Simulation summary

rhombohedral Ge$_2$Si$_2$C in R3m, #160 (-3% biaxial strain in the (0001) plane) was studied in MACE-MPA-0 (machine-learned potential), where its average volume per atom equals 16.7 A^3/atom. Within LDA, monoclinic ordered Ga$_{1.5}$Al$_{0.5}$O$_3$ in Cm, #8 (+3% biaxial strain in the (001) plane) is found to have a strain energy per atom of 18.99 meV per atom and an average in-plane stress (σ$_{xx}$ + σ$_{yy}$)/2 (tensile > 0) of 10.01 GPa. Within optB88-vdW, cubic ordered Ba$_{0.5}$Sr$_{0.5}$TiO$_3$ in Fm$\bar{3}$m, #225 (+2.25% shear strain between [001] and [110]) is found to have a computed direct band gap of 1.672 eV. As measured, Ba0.5Sr0.5TiO3 (alloy, Pm-3m) has a smallest direct gap of 3.96 eV (film, optical transmittance). Within PBEsol, trigonal CSi$_3$ in P3m1, #156 is found to have a computed E$_{gap}$ of 0.00 eV. Within LDA, TiAlN2 in P-4m2 is found to have an electronic DOS in a window of about ±0.2 eV centered on the Fermi energy of 0.560 states/eV per atom and a mean carrier speed at the Fermi energy of 3.078 10⁵ m/s. Zr4S2Se3Te3 in P3m1 was studied in PBE, where its electronic DOS in a window of about ±0.4 eV centered on the Fermi energy equals 0.437 states/eV per atom. tetragonal KLaHf$_2$O$_6$ in I$\bar{4}$2m, #121 was studied in r2SCAN, where its harmonic average of the effective mass of holes over crystal directions equals 1.285 m_e. Within PBE, SmNiGe3 in Cmmm is found to have an average volume per atom of 18.7 A^3/atom. Within PET-OMAD-S (machine-learned potential), trigonal Al$_6$P$_5$N in P31m, #157 is found to have an average volume per atom of 18.3 A^3/atom. SiGe in Cm (+4.5% shear strain between [010] and [001]) was studied in r2SCAN, where its computed E$_{gap}$ equals 0.44 eV. As measured, Si0.5Ge0.5 (alloy, amorphous) has an optical gap of 1.43 eV (film, hydrogenated a-Si,Ge:H, about 50 at.% Ge, magnetron sputtered, Tauc plot). Li3CuB4C4 in P2/m was studied in PBEsol0 (remark: doubtful: the step to a band edge, which was taken from another method's bands, may not hold here), where its computed E$_{gap}$ equals 1.30 eV. Within r2SCAN+rVV10, rhombohedral LaBi$_2$FeO$_6$ in R3, #146 (remark: doubtful) is found to have a harmonic average of the effective mass of holes over crystal directions of 2.192 m_e.